crystal  space group  case  theory  remark  result  observed
Fe$_{2}$Ni$_{3}$Ru$_{3}$  Pmmm  +2.4% [010] uniaxial strain  r²SCAN  -  density of states within about 0.2 eV of the Fermi level 0.804 states/eV per atom; spin polarisation near the Fermi level -3.71 %; largest spin moment on one atom 2.899 μB  -
Al$_{7}$As$_{3}$PSb$_{3}$  P1  -  GGA-PBE  -  density 3.738 g/cm³; mean distance to the nearest neighbour 2.499 Å; lattice constant a 7.223 Å; lattice constant b 7.228 Å; lattice constant c 7.232 Å; mean distance from the Al site to its 4 nearest neighbours 2.560 Å  -
MoReS$_{2}$Se$_{2}$  P3m1  -  revPBE  -  calculated band gap 0.0 eV  -
MoS$_{3}$SeW  R3m  under biaxial strain of -1.5% in the (0001) plane  rev-vdW-DF2  -  lattice constant a 3.157 Å; lattice constant c 37.82 Å; density 6.944 g/cm³; mean distance to the nearest neighbour 2.427 Å; shortest distance from Mo to its first shell of neighbours 2.407 Å; longest distance from Mo to its first shell of neighbours 2.407 Å  -
cristobalite-type BAsO4  I-4  -  GGA-PBEsol  -  calculated band gap 4.4 eV  -
ordered Hf$_{0.5}$Zr$_{0.5}$Se$_{2}$  Pc  fixed HfVSe$_{4}$ cell  LDA  -  calculated band gap 0.2 eV  -
ordered In$_{0.5}$Ga$_{0.5}$N  R-3m  -  TPSS  -  calculated band gap 0.5 eV  In0.5Ga0.5N (alloy, wurtzite, P63mc): band gap = 1.75 eV (film, 295 K, optical absorption)
CrB-type BNi  -  -  GGA-PBE  -  density of states within about 0.2 eV of the Fermi level 0.285 states/eV per atom; mean Fermi velocity 4.778 10⁵ m/s  -
n = 2 Ruddlesden–Popper O$_{7}$Sr$_{3}$Ti$_{2}$  -  -2.4% [110] uniaxial strain, lateral dimensions fixed  PET-OMat-S (machine-learned potential)  -  energy relative to the unstrained cell 6.404 meV/atom; uniaxial stress, positive in tension -6.627 GPa  -
VNbSe4  Pmma  -  r²SCAN  -  energy of formation -0.6 eV/atom  -
CdHg$_{2}$S$_{5}$Zn$_{2}$  Imm2  -  Stillinger-Weber (force field)  -  volume 23 Å³/atom  -
FeMnNi$_{6}$  P4/mmm  -  SevenNet-0 (machine-learned potential)  without LO-TO splitting  top optical phonon 290 cm-1  -
O$_{8}$Te$_{3}$Zn$_{2}$  C2/c  (001) in-plane biaxial strain of +3%, no out-of-plane cell relaxation  GGA-PBEsol  doubtful  hole mass (harmonic mean over directions) 3.261 m_e  -
CN$_{4}$Nb$_{5}$  R-3m  at a pressure of 10 GPa  PET-MAD-S 1.6 (machine-learned potential)  -  volume 11 Å³/atom  -
CGeMn$_{3}$  Pm-3m  -  LDA  -  calculated band gap 0.0 eV  -
HfO$_{8}$Si$_{3}$  P2/m  fixed GeSi$_{3}$O$_{8}$ cell  GGA-PBEsol  -  hole mass (harmonic mean over directions) 1.518 m_e  -